DFT results

PET-MAD-S 1.6+D3(BJ) (machine-learned potential) run on C20H24N4O10 [No. 2] finished: atomic volume = 9.2 Å^3/atom [expt.: volume 9.40 Å³/atom (90 K, diffraction)]
GGA-PBEsol run on CoRu7 [No. 225], -1.6% biaxial strain in the (001) plane finished: atomic volume = 12.8 Å^3/atom
rVV10 run on BiSnAu [No. 216] finished: atomic volume = 28.7 Å^3/atom
HSE run on Mo2InCsO8 [No. 164] finished: atomic volume = 20.7 Å^3/atom
HSE run on MnPdCoFe3 [No. 156], at 10 GPa finished: atomic volume = 12.6 Å^3/atom
r²SCAN run on SnScO [No. 129] finished: atomic volume = 17.5 Å^3/atom
r2SCAN+rVV10 run on Pb3SnIn2Fe6 [No. 44], at 3 GPa (remark: not the ground state) finished: atomic volume = 18.5 Å^3/atom
SevenNet-0 (machine-learned potential) run on Co4Sc3LaGe2Si2 [No. 107], -2% biaxial strain in the (001) plane finished: atomic volume = 16.8 Å^3/atom
PET-MAD-S 1.6 (machine-learned potential) run on ordered Ta0.5Nb0.5C [No. 164] finished: atomic volume = 13.1 Å^3/atom
r²SCAN run on ordered Hg0.25Zn0.75S [No. 156], -1% biaxial strain in the (0001) plane finished: atomic volume = 20.8 Å^3/atom
SG4 run on Ni2PdAsTe [No. 11] finished: atomic volume = 16.1 Å^3/atom
r²SCAN run on MnCo2Ge [Fm-3m] finished: atomic volume = 11.5 Å^3/atom